Measurements on SnSe2 (P-3m1) find a formation enthalpy of -124.7 kJ/mol, or -0.4308 eV/atom (298 K).
Q: What does PET-MAD-S 1.6 (machine-learned potential) give for tin diselenide (SnSe2) in R-3m (remark: doubtful: it includes the strain energy of another functional's geometry)?
A: The formation energy is -0.41 eV per atom.

Task: estimate the PBEsol result for Ce2O2Cl5 in Cmmm (-1.5% (010) biaxial strain).
Answer: calculated band gap 0.00 eV

Q: What does r2SCAN give for La6LuSe8 in Fm-3m (remark: without LO-TO splitting)?
A: The highest zone-center phonon frequency is 184 cm⁻¹.

Q: What does LDA+U give for rubidium manganese trichloride (RbMnCl3) in P4/mbm (uud state)?
A: The calculated band gap is 2.83 eV.

Task: estimate the SCAN+rVV10 result for C20H8S2 in P21/c (under 3 GPa pressure).
Answer: mean electron effective mass 3.14 electron masses

In experiments on unstrained Ti3Cu4 (I4/mmm), the volume is 13.86 Å³/atom (diffraction).
Q: What does PBEsol give for Ti3Cu4 in I4/mmm (uniaxially strained by +0.75% along [110])?
A: The volume is 13.5 Å³ per atom.

Q: What does HSE06 give for PdSiSe in Pca21?
A: The calculated band gap is 0.39 eV.

Q: What does PET-OMAD-S (machine-learned potential) give for InAu2Sb in P4/mmm?
A: The formation energy is -0.06 eV per atom.